Computed values

GGA-PBEsol predicts that a 2D sheet of Mn$_2$SeTe has a unit-cell parameter a of 3.593 Å, a mean nearest-neighbour (NN) spacing of 2.399 Å and a distance between the outermost atomic planes of 3.300 Å.
r²SCAN predicts that TaTiRu$_2$Co$_2$ (space group No. 44) ((010) in-plane biaxial strain of -3%) has a volume per atom of 13.3 Å3/atom.
PET-OMAD-S (machine-learned potential) gives AlN (uniaxial strain ∥ [11-20]: +1.6%) a volume per atom of 10.5 Å3/atom. Experimentally, unstrained AlN (P63mc) has a volume of 10.43 Å³/atom (diffraction).
B3LYP+D3(BJ) predicts that CdTe has a calculated E$_g$ (direct) of 1.888 eV. In the lab, it shows a band gap of 1.5 eV (sphalerite, at Γ).
GGA-PBEsol predicts that Ta$_6$SnGe (space group No. 200) ((001) in-plane biaxial strain of +1.5%) has a volume per atom of 17.8 Å3/atom.
SCAN predicts that Cr2HfCN2 (space group I4/mmm) (remark: not the ground state) has an average DOS within approximately ±0.2 eV of the Fermi level of 0.141 states/eV per atom, a spin polarization near E$_F$ of 24.32 % and a largest local magnetic moment (spin contribution) of 2.715 μ_B.
GGA-PBE gives La$_2$Au$_2$SnAs (space group No. 187) ((0001) in-plane biaxial strain of -3%) an average DOS within approximately ±0.2 eV of the Fermi level of 0.969 states/eV per atom, an E(ε) − E(0) of 17.78 meV per atom and a mean in-plane stress (negative in compression) of -3.596 GPa.
GGA-PBEsol predicts that SnPb$_2$Si$_3$Ge$_6$ (space group No. 157) ((0001) in-plane biaxial strain of -1.6%) (remark: without LO-TO splitting) has a maximum zone-center phonon frequency (no LO-TO splitting) of 354 1/cm.
PET-OMAD-S (machine-learned potential) gives Hf5Al2C3 (space group R-3m) a volume per atom of 15.5 Å3/atom.
GGA-PBE predicts that Al$_4$AsP$_3$ (space group No. 215) ((111) in-plane biaxial strain of -0.75%) (remark: without LO-TO splitting) has a maximum zone-center phonon frequency (no LO-TO splitting) of 422 1/cm.
vdW-DF-cx predicts that ZnO (space group No. 216) has a volume per atom of 12.1 Å3/atom. In experiments on ZnO (P63mc), the volume is 11.90 Å³/atom (298 K, diffraction).
GGA-PBE predicts that WMoO$_6$ (space group No. 99) (remark: doubtful: the gap is so narrow that the bands may be inverted) has a conduction-band effective mass of 0.23 m₀.
GGA-PBEsol predicts that TiTaC2 (space group R-3m) (on the lattice of HfTaC2) has an average DOS within approximately ±0.2 eV of the Fermi level of 0.329 states/eV per atom and a mean Fermi speed of 6.311 10⁵ m/s.
GGA-PBEsol predicts that Cs4SnGeBr12 (space group R-3m) has a ΔH$_f$ of -1.37 eV per atom.
GGA-PBE gives NaLi$_3$H$_4$ (space group No. 47) a transverse elastic wave velocity in the polycrystal of 5.531 km s⁻¹ and a θ$_D$ from elastic constants of 848.3 K.
PET-OMat-S (machine-learned potential) predicts that KCuCrN2 (space group P-4m2) has a ΔH$_f$ of -0.03 eV per atom.
optB88-vdW predicts that SrGa$_2$ (space group No. 191) has a volume per atom of 26.3 Å3/atom.
r2SCAN+D3(BJ) gives CsCl-type CsAu (uniaxial strain ∥ [001]: +2.4%) a volume per atom of 37.8 Å3/atom. When unstrained CsAu (Pm-3m) is measured, the volume is 38.60 Å³/atom (293 K, diffraction).
GFN1-xTB (tight binding) gives PbSe (space group No. 63) (remark: doubtful: it relaxed to a cell whose proportions differ from the given one's by over 8%) a volume per atom of 25.9 Å3/atom. In the lab, PbSe (Fm-3m) shows a volume of 28.67 Å³/atom (298 K, diffraction).
PET-OMat-S (machine-learned potential) predicts that Ce3TaO6Cl3 (space group P63/m) (+1.6% biaxial strain in the (0001) plane) has an E(ε) − E(0) of 3.538 meV per atom and a mean in-plane stress (negative in compression) of 1.976 GPa.
GFN1-xTB (tight binding) predicts that InGaN$_2$ (space group No. 156) ((10-10) in-plane biaxial strain of +0.5%) has a volume per atom of 15.1 Å3/atom.
AM05 gives RbLiSO (space group P3m1) a volume per atom of 23.0 Å3/atom.
rev-vdW-DF2 gives Hf$_3$ZrCN$_3$ (space group No. 6) (uniaxial ε_[100] = +2.4%, ε$_⊥$ = 0) an average DOS within approximately ±0.2 eV of the Fermi level of 0.269 states/eV per atom.
r2SCAN+D3(BJ) gives SiBr3 (space group C2/m) a calculated electronic band gap of 4.53 eV.